DFT results

Task: estimate the r2SCAN result for Sr4Li3AgTe4F4 (I-42m) (remark: doubtful).
Answer: hole effective mass (harmonic mean over directions) 0.614 m_e

Task: estimate the r2SCAN+rVV10 result for monoclinic CrAsS2 (C2/m, no. 12) (remark: doubtful: it includes the strain energy of another functional's geometry).
Answer: formation energy per atom -0.6 eV atom⁻¹

Task: estimate the r2SCAN result for hexagonal UCoAl (P-62m, no. 189).
Answer: near-Fermi-level density of states (DOS, window half-width ≈ 0.2 eV) 0.787 states/eV per atom, DOS spin polarization near EF 15.39 % and highest spin moment of any atom 1.844 μB

Q: What does HSE06+D3 give for trigonal Li2TiCl6 (P-31m, no. 162) (on the lattice of Li2TiBr6)?
A: The mean distance to the closest neighbouring atom is 2.421 Å and the Cl-site bond length averaged over the 3 nearest neighbours is 2.556 Å.

Task: estimate the r2SCANh result for triclinic C4H12P10S8 (P-1, no. 2) (at 2 GPa).
Answer: theoretical energy gap 1.1 eV

Q: What does PBEsol give for triclinic Al3SiCP2N (P1, no. 1)?
A: The formation energy per atom is -0.4 eV atom⁻¹.

Q: What does LDA give for MnAu9Pt2 (P4/mmm)?
A: The magnetization M is 0.4 Bohr magnetons per atom.

Task: estimate the r2SCAN+D3(BJ) result for C4H8N10O8 (P-1).
Answer: lowest ω_opt(Γ) (< 0 if imaginary) 52.27 cm-1

Measurements on MnFe2Si (Fm-3m) find a volume of 10.92 Å³/atom (diffraction).
Task: estimate the BEEF-vdW result for L21 MnFe2Si.
Answer: cell volume per atom 11 Å3/atom

Q: What does rVV10 give for monoclinic ordered Tl2S0.5Se0.5 (C2/m, no. 12) (-2.4% biaxial strain in the (010) plane, other dimensions held)?
A: The theoretical energy gap is 0.0 eV.

Q: What does LDA give for trigonal V2TiSi2C5 (P3m1, no. 156) (+1% biaxial strain in the (0001) plane, other dimensions held) (remark: doubtful: the average over energy may be far from the value at the Fermi level itself, and can even change the other way)?
A: The near-Fermi-level density of states (DOS, window half-width ≈ 0.2 eV) is 0.497 states/eV per atom.

Q: What does HSE06 give for orthorhombic Y3GaO6 (Cmc21, no. 36) (+1.6% uniaxial strain along [100])?
A: The d_max from Y to its first coordination shell is 2.561 Å and the average lateral strain is -0.358 %.

Task: estimate the r2SCAN result for LaIr2Ga2 (I4/mmm).
Answer: near-Fermi-level density of states (DOS, window half-width ≈ 0.2 eV) 0.422 states/eV per atom, Hill-averaged shear modulus GH 59.53 GPa, modulus of elasticity (Hill average) 154.5 GPa, C11 207.4 GPa, C12 99.83 GPa and C13 88.05 GPa

Task: estimate the SevenNet-l3i5 (machine-learned potential) result for tetragonal Pu2SOH2 (P-4m2, no. 115).
Answer: lowest ω_opt(Γ) (< 0 if imaginary) -321.4 cm-1

In the lab, unstrained SiC (R3m) shows a volume of 10.35 Å³/atom (diffraction).
Task: estimate the Tersoff (force field) result for 87R-carborundum (R3m, no. 160) (+1.6% biaxial strain in the (0001) plane).
Answer: cell volume per atom 11 Å3/atom

Task: estimate the PBEsol result for trigonal ordered Zn0.5Mg0.5S0.25Se0.75 (P3m1, no. 156).
Answer: hole effective mass (harmonic mean over directions) 0.373 m_e